Calculated properties

α-tin by SevenNet-l3i5 (machine-learned potential) -> cell volume per atom 36.8 A^3/atom; vs measured: volume = 34.19 Å³/atom (diffraction)
Ga1 In1 Se2 [Cm] by rVV10 -> cell volume per atom 26.6 A^3/atom
Co1 Ir1 [P4/mmm] by DFT (r2SCAN) (remark: doubtful: the cell and its end members may not have kept one structure) -> ΔE_mix vs. Fm-3m Ir and Fm-3m Co 94.40 meV/atom
Al1 As3 Ga1 In1 [P3m1] by PET-OMAD-S (machine-learned potential) -> VRH shear modulus G 30.50 GPa, Young's modulus (Voigt–Reuss–Hill average) 78.32 GPa, second-order elastic constant C11 106.0 GPa, second-order elastic constant C12 40.12 GPa, second-order elastic constant C13 32.63 GPa, second-order elastic constant C33 121.5 GPa
ditungsten boride [I4/mcm], neutral V_{W}, 24-atom supercell by vdW-DF-cx -> density of states within about 0.4 eV of the Fermi energy 0.490 states/eV per atom
silicon dioxide, (001) surface slab, roughly 8 angstroms thick by DFT (PBE) -> E_vac − E_CBM 4.37 eV
Ti3Co3Ge2Si [P3], neutral C interstitial, 27-atom cell by DFT-LDA -> density of states within about 0.4 eV of the Fermi energy 0.726 states/eV per atom
Al12 Mg16 Sc1 [I-43m] by SCAN -> density of states within about 0.4 eV of the Fermi energy 0.374 states/eV per atom
SnS2 [Fd-3m], (001) surface, 7.9 Å film by DFT (PBE) -> E_vac − E_VBM 6.00 eV; vs measured: SnS2 (2H polytype, hexagonal layered, P-3m1): ionisation energy = 6.44 eV (single crystal, (001) face, 300 K, XPS valence band and secondary electron cut-off)
C1 N2 Zr3 [P-3m1], Cl_{N}, site fraction 1/8 by DFT (PBEsol) -> density of states within about 0.4 eV of the Fermi energy 0.295 states/eV per atom
SnSi3Ge3C [Cm] by DFT (PBEsol) -> computed bandgap energy 0.00 eV
α-molybdenum disilicide [I4/mmm] by DFT (PBEsol) -> DOS at EF 0.083 states/eV per atom
Al1 Ga2 In1 O6 [R3], Mg_{Al}, site fraction 1/4 by MACE-MPA-0 (machine-learned potential) -> ΔE_sub 1.82 eV
Ru3Pt [Pm-3m], neutral Ru-on-Pt antisite, 32-atom cell by DFT (PBEsol) -> average outward movement of the atoms coordinating the defect site -0.022 angstrom, maximum host-atom displacement 0.022 angstrom
HfZr2TiO8 [I-4], neutral Zr vacancy (4-fold site), 24-atom cell, from the pure elements by SevenNet-0 (machine-learned potential) -> energy of formation 15.03 eV
ZnCdGaAl3O8 [R3m], neutral F interstitial, 28-atom cell, from the pure elements by DFT (PBEsol) -> energy of formation 1.43 eV
ZrTi4N5 [I4/m], (001) surface, 8.7 Å film by DFT (PBE) -> mean nearest-neighbour distance 2.050 angstrom, vertical distance between the film's topmost and bottommost nuclei 6.627 angstrom, min. internuclear distance 1.979 angstrom
Hg1 Li4 Na2 Pb1 [P4/mmm], neutral Li_{Hg}, 32-atom supercell, referenced to the pure elements by PET-OMat-S (machine-learned potential) -> energy of formation 1.04 eV
Bi1 Sb1 Se1 Te2, isolated sheet by HSE06@PBE -> computed bandgap energy 1.30 eV
EuGe2-type calcium disilicide, (11-20) surface plane, 9.7 Å thick by DFT (PBEsol) -> surface energy 0.88 J/m2
Cd2 Te3 Zn1 [Imm2], (100) surface plane, 6.7 Å thick by HSE06@PBE -> computed bandgap energy 2.29 eV
molybdite (molybdic oxide), isolated sheet, layer count 1 by RPBE -> E_vac − E_VBM 8.13 eV; vs measured: MoO3 (Pnma): ionisation energy = 9.5 eV
zincblende SiGe [F-43m] by GFN1-xTB (tight binding) -> computed bandgap energy 0.34 eV; vs measured: Si0.5Ge0.5 (alloy, amorphous): optical gap = 1.43 eV (film, hydrogenated a-Si,Ge:H, about 50 at.% Ge, magnetron sputtered, Tauc plot)
jadeite (NaAlSi2O6) [C2/c] by DFT (PBE) -> mean electronic dielectric constant ε∞ 2.865, n∞ (orientational average) 1.692; vs measured: refractive index = 1.66 (jadeite, at 589 nm, mean index)
MgFeF4 [Cmmm], (010) surface, 3.4 Å film by DFT (PBEsol) -> mean nearest-neighbour distance 1.966 angstrom, vertical distance between the film's topmost and bottommost nuclei 2.635 angstrom, min. internuclear distance 1.925 angstrom
PtTe, (10-10) film, about 7 Å thick by DFT (PBE) -> work function φ 4.59 eV
As1 P1 Te3, neutral V_{P} in a sheet, 30-atom supercell by DFT (PBE) -> work function φ 4.77 eV
Ba2 La1 O6 Ta1 [C2/m] by DFT (PBEsol) -> computed direct band gap 3.743 eV
Cs1 F2 Rb1 [R-3m] by DFT (r2SCAN) -> computed direct band gap 6.189 eV
Si3GeSn2 [P3m1] by PW91 (remark: doubtful) -> density of states within about 0.4 eV of the Fermi energy 0.090 states/eV per atom
CdB4Sn [Pmmm] by DFT (PBEsol) -> density of states within about 0.4 eV of the Fermi energy 0.254 states/eV per atom
Nb1 O8 Ti2 V1 [C222] by DFT (PBEsol) -> density of states within about 0.4 eV of the Fermi energy 0.387 states/eV per atom, electron spin polarization in an energy window around EF 75.27 %, maximum local spin moment 1.496 μ_B, excess enthalpy over a mechanical mixture of P21 TiVO4 and P21 TiNbO4 -35.46 meV/atom